Simulation summary

Co2Hf3Si4 [C2/m] / PBEsol / V/N 14.6 Å3/atom
HfPdAgAl [F-43m] / PBEsol (remark: without LO-TO splitting) / ω_max(Γ) 227 1/cm
cesium cyanide (CsCN) [Cc], at 0.5 GPa / HSE06 / computed VBM–CBM gap 6.59 eV
Ba2ScC4 [I4/mmm] / TM / average DOS within approximately ±0.2 eV of the Fermi level 0.716 states/eV per atom
Al2SiSe [R-3m] / HSE06 / heat of formation -0.13 eV per atom
Ni2Al3 [I4/mmm] / r2SCAN / V/N 12.4 Å3/atom
ordered Cs0.5Na0.5MgP [P4mm] / PBEsol / bulk modulus B0 24 GPa
HfSi3C4 [Amm2] / GFN1-xTB (tight binding) (remark: doubtful) / reciprocal of the direction-averaged inverse hole effective mass 2.494 m_0
bromoform (CHBr3) [P63] / r2SCAN (remark: doubtful) / reciprocal of the direction-averaged inverse hole effective mass 6.068 m_0
ordered NbW0.5Mo0.5Se4 [Pmm2] / rev-vdW-DF2 / V/N 21.2 Å3/atom
Ti4NbCo5 [P4/mmm], at 16 GPa / PBEsol / spin polarisation near the Fermi level 8.80 %
BaTl2O4 [Cmcm], +1.5% uniaxial strain along [001] / PBEsol / V/N 15.6 Å3/atom
ordered Al2.5Ga0.5P0.5Sb1.5Bi [Cm] / B1WC / computed VBM–CBM gap 0.84 eV
URuGa5 [P4/mmm], +1.2% shear strain between [110] and [001] / PBEsol (remark: not the ground state) / computed VBM–CBM gap 0.00 eV
Pb3CdTe4 [R-3m], +1.2% biaxial strain in the (0001) plane / PET-MAD-S 1.6 (machine-learned potential) / elastic strain energy 1.663 meV/atom / average in-plane normal stress (+ tensile, − compressive) 0.661 GPa
valentinite (diantimony trioxide), -0.75% uniaxial strain along [001] / PBEsol / unit-cell parameter a 4.919 Å / lattice parameter b 12.26 Å / length of lattice vector c 5.341 Å / ρ 6.013 g/cc / average nearest-neighbour interatomic distance 2.020 Å / shortest Sb–X distance (X in the first shell) 2.009 Å; vs expt.: Sb2O3 (beta, orthorhombic valentinite, Pccn): a = 4.912, b = 12.47, c = 5.415 Å (300 K, powder neutron diffraction, on the paper's own axes); unstrained Sb2O3 (orthorhombic (valentinite), Pccn): density = 5.67 g/cm³ (298 K)